Calculated properties

According to PET-MAD-S 1.6 (machine-learned potential), Ga3AlAs3Sb (space group Pmm2) has an atomic volume of 24.2 A^3/atom.

At the PET-OMat-S (machine-learned potential) level, TiRhCoAl (space group P4mm) shows an atomic volume of 13.5 A^3/atom.

According to PBE+D3(BJ), ordered In0.5Ga0.5Se (space group P63mc) has an atomic volume of 26.9 A^3/atom.

According to r2SCAN, NbVSn2O8 (space group Immm) has an atomic volume of 11.7 A^3/atom.

At the PET-MAD-S 1.6+D3(BJ) (machine-learned potential) level, Sn2GeN4 (space group P21/m) shows an atomic volume of 15.1 A^3/atom.

According to PET-OMAD-S (machine-learned potential), fluorite-type Al2Pt has an atomic volume of 17.1 A^3/atom. When it is measured, the volume is 17.20 Å³/atom (diffraction).

According to PBE, Ga2InP3 (space group Cmc21) has an atomic volume of 22.5 A^3/atom.

According to PBEsol, MoW2SiGe5 (space group C2) has an atomic volume of 14.6 A^3/atom.

At the PBEsol level, ZnGaInO4 (space group Cm) shows an atomic volume of 11.7 A^3/atom.

At the MACE-MPA-0+D3(BJ) (machine-learned potential) level, PbSiCl6 (space group P312) shows an atomic volume of 30.6 A^3/atom.

According to PBEsol, AlGa2N3 (space group P3m1) has an atomic volume of 11.1 A^3/atom.

At the PBEsol level, Cd8SeS3Te4 (space group P3m1) shows an atomic volume of 29.8 A^3/atom.

At the SevenNet-0 (machine-learned potential) level, ordered GaP0.8Sb0.2 (space group I-4m2) shows an atomic volume of 22.2 A^3/atom.

At the MACE-MPA-0 (machine-learned potential) level, Zn3Cd2MgO6 (space group C2) shows an atomic volume of 13.8 A^3/atom.

At the PET-OMat-S (machine-learned potential) level, Hg2Mg (space group I4/mmm) shows an atomic volume of 22.9 A^3/atom. Measurements on Hg2Mg (I4/mmm) find a volume of 21.60 Å³/atom (diffraction).

At the LDA level, Ca2BaSb2 (space group P-3m1) shows an atomic volume of 36.6 A^3/atom.

At the PET-OMat-S (machine-learned potential) level, SnGa3 (space group Cm) shows an atomic volume of 23.1 A^3/atom.

At the PBE level, PtHfSi (space group Pnma) shows an atomic volume of 16.2 A^3/atom. In the lab, it shows a volume of 15.91 Å³/atom (diffraction).

At the PBEsol level, Al4GaIn3P6As2 (space group Pm) shows an atomic volume of 22.8 A^3/atom.

At the LDA level, ordered Ga0.5Al0.5P (space group P3m1) shows an atomic volume of 19.8 A^3/atom.

According to r2SCAN, ordered In0.5Ga0.5As (space group Cm) has an atomic volume of 25.6 A^3/atom.

According to revPBE, Mg3SeTe2 (space group Immm) has an atomic volume of 25.8 A^3/atom.

At the PBE level, TiSiO4 (space group Cmmm) shows an atomic volume of 9.4 A^3/atom.

At the r2SCAN+D3(BJ) level, VTiTe4 (space group P2/m) shows an atomic volume of 26.3 A^3/atom.